Calculated properties

crystal & symmetry & method & result & experiment \\
\hline
brownmillerite-type Ca$_{2}$Fe$_{2}$O$_{5}$ & - & PBEsol & m$_{spin}$(Fe) 3.38 μ_B & ordered moment = 4.5 μB (for Fe, 4.2 K) \\
M-type hexaferrite BaFe$_{12}$O$_{19}$ & - & LAK & m$_{spin}$(Fe) 3.92 μ_B; m$_{spin}$(O) 0.44 μ_B & ordered moment = 4.27 μB (single crystal, for Fe, 4 K, single-crystal neutron diffraction) \\
KFeO$_{2}$ & Pbca & PBEsol & m$_{spin}$(Fe) 3.09 μ_B & ordered moment = 3.91 μB (for Fe, neutron powder diffraction) \\
Fe$_{3}$Al & Fm$\bar{3}$m & LDA & m$_{spin}$(Fe) 2.19 μ_B & ordered moment = 1.5 μB (for Fe) \\